Simulation summary

Q: What does r²SCAN give for the (10-10) surface of Sc3RhPd2Ga3 [P-62m] (6.3 Å film)?
A: The calculated band-gap energy is 0.00 eV.

Task: estimate the PBEsol result for a (110)-oriented NbCa2N3 surface [C2/c, #15] (10.8 Å film).
Answer: VBM depth below vacuum 2.47 eV

Task: estimate the r²SCAN result for the (11-20) surface of Ca4MgTe5 [R-3m] (6.6 Å film).
Answer: electron affinity 2.88 eV

Task: estimate the HSE06 result for a (11-20)-oriented MnLaSbO6 surface [P312, #149] (10.2 Å film).
Answer: calculated band-gap energy 3.16 eV

Task: estimate the r²SCAN result for the neutral cadmium vacancy (site 2 of 3) in HgCd2Te3 [P-4m2, #115] (24-atom cell).
Answer: calculated ε(lowest unoccupied) − ε(highest occupied) 0.000 eV

Q: What does HISS give for the (100) surface of Pd5Sn [Cmmm] (8.0 Å film)?
A: The density of electronic states g(E) within roughly 0.2 eV on either side of the Fermi level is 0.319 states/eV per atom.

Task: estimate the PBEsol result for a neutral H interstitial in AcMoGeO6 [P312] (27-atom cell, from the pure elements).
Answer: formation energy E_f 0.24 eV

Task: estimate the PBEsol result for a sulfur substitutional on oxygen (5-fold site) in lanthanum iron oxide (LaFeO3) [Imma, #74] (4.17% S).
Answer: density of electronic states g(E) within roughly 0.4 eV on either side of the Fermi level 0.522 states/eV per atom, spin polarization P close to the Fermi level -64.98 %, total spin magnetic moment of the cell 23.76 Bohr magnetons and maximum site-projected spin moment 3.064 Bohr magnetons

Q: What does HSE06 give for the (11-20) surface of diiron silicide (Fe2Si) [P-3m1, #164] (5.8 Å film)?
A: The density of electronic states g(E) within roughly 0.2 eV on either side of the Fermi level is 0.222 states/eV per atom, the spin polarization P close to the Fermi level is 3.42 % and the maximum site-projected spin moment is 3.146 Bohr magnetons.

Q: What does HSE06 give for Ga6Cu3La2 [P-62m, #189] (remark: doubtful: it includes the strain energy of another functional's geometry)?
A: The enthalpy of formation is -0.47 eV atom⁻¹.

Q: What does PBEsol give for Ga2Ru3Fe [Amm2, #38] (remark: doubtful: it relaxed to a cell whose proportions differ from the given one's by over 8%)?
A: The net spin moment is 0.47 μB/atom.

Q: What does PBEsol give for a sulfur substitutional on oxygen (site 1 of 4) in Ta5Ba2O9 [P4/mmm, #123] (1 in 18) (remark: doubtful: two programs disagree under PBEsol)?
A: The energy of substitution is 5.53 eV.

Q: What does r²SCAN give for Ga substituting for Zn in Sc4RhNi2Zn [R-3m] (1 in 4)?
A: The density of electronic states g(E) within roughly 0.4 eV on either side of the Fermi level is 0.609 states/eV per atom.

Task: estimate the HSE06 result for a (11-20)-oriented GaBNP surface [P3m1, #156] (9.5 Å film).
Answer: VBM depth below vacuum 5.48 eV

Task: estimate the r²SCAN result for elemental tantalum (Ta) [Pm-3n, #223].
Answer: unit-cell parameter a 5.293 angstrom, density 16.21 g/cm^3, mean nearest-neighbour distance 2.725 angstrom and average distance from Ta to its 12 nearest neighbors 3.026 angstrom
Experimentally, it has a = 5.281 Å (A15 (beta-W type), 85 K, powder X-ray diffraction). Experimentally, Ta (Im-3m) has a density of 16.65 g/cm³ (initial density of shock-compression samples).

Task: estimate the PBEsol result for SnPdAg2 [P-6m2, #187].
Answer: lowest zone-center optical phonon frequency (negative if imaginary) 38.45 1/cm

Q: What does r²SCAN give for V3AlO6 [Cm, #8]?
A: The enthalpy of formation is -2.79 eV atom⁻¹.

Task: estimate the SevenNet-l3i5 (machine-learned potential) result for Cd substituting for Pd (site 3 of 4) in Pd20Te7 [R-3] (1 in 20).
Answer: energy of substitution -0.01 eV

Q: What does optB86b-vdW give for Hf substituting for Sc in LaScTl2Se4 [P2/m] (1 in 4)?
A: The calculated largest spacing between adjacent energy levels near the Fermi level is 0.871 eV and the calculated ε(lowest unoccupied) − ε(highest occupied) is 0.000 eV.

Q: What does PBEsol give for a (110)-oriented AgSr2 surface [C2/m, #12] (12.0 Å film)?
A: The density of electronic states g(E) within roughly 0.2 eV on either side of the Fermi level is 0.802 states/eV per atom.

Q: What does r²SCAN give for the neutral arsenic vacancy in Y8As3Te4Se [R-3m, #166] (32-atom cell)?
A: The density of electronic states g(E) within roughly 0.4 eV on either side of the Fermi level is 0.424 states/eV per atom.

Task: estimate the PBEsol result for a (11-20)-oriented ZnAuHf4C2 surface [P-6m2, #187] (6.5 Å film).
Answer: calculated band-gap energy 0.00 eV

Q: What does HISS give for the neutral molybdenum vacancy (site 1 of 3) in Mo3TiSe5Te3 [P1, #1] (24-atom cell)?
A: The density of electronic states g(E) within roughly 0.4 eV on either side of the Fermi level is 0.432 states/eV per atom.

Q: What does r²SCAN give for Ga2PAs [R3]?
A: The calculated largest spacing between adjacent energy levels near the Fermi level is 0.229 eV and the calculated ε(lowest unoccupied) − ε(highest occupied) is 0.229 eV.
Experiment gives GaP0.5As0.5 (alloy, F-43m) a band gap of 2.05 eV.

Task: estimate the HISS+SOC result for Al2In2PSb3 [P1, #1].
Answer: calculated largest spacing between adjacent energy levels near the Fermi level 1.048 eV and calculated ε(lowest unoccupied) − ε(highest occupied) 1.048 eV

Q: What does vdW-DF-cx give for a neutral Cu vacancy in Sr3Rh2Cu [R-3c] (24-atom cell, from the pure elements) (remark: doubtful: it includes the strain energy of another functional's geometry)?
A: The formation energy E_f is 0.64 eV.

Task: estimate the LDA result for a (11-20)-oriented ordered AlP0.5As0.5 surface [P-6m2, #187] (7.3 Å film).
Answer: density of electronic states g(E) within roughly 0.2 eV on either side of the Fermi level 0.256 states/eV per atom

Task: estimate the PBEsol result for Re substituting for Au (next to 10 Au and 2 Sn) in Au5Sn [R32] (1 in 20).
Answer: density of electronic states g(E) within roughly 0.4 eV on either side of the Fermi level 0.400 states/eV per atom

Q: What does r²SCAN give for a neutral Pt-on-Cu antisite in Pt2CuZn [I4/mmm] (32-atom cell, from the pure elements)?
A: The formation energy E_f is 0.62 eV.

Q: What does HSE06 give for Ni3CoFe2 [Cmmm, #65]?
A: The density of electronic states g(E) within roughly 0.2 eV on either side of the Fermi level is 0.253 states/eV per atom, the spin polarization P close to the Fermi level is -23.96 % and the maximum site-projected spin moment is 3.324 Bohr magnetons.

Task: estimate the rVV10 result for ordered Sn0.8Ge0.2Se2 [C2/m, #12].
Answer: volume per atom 26.3 A^3/atom

Task: estimate the LDA result for I substituting for Te (site 2 of 4) in a sheet of TaMoTe4 (1 in 24) (remark: doubtful).
Answer: vacuum work function 4.97 eV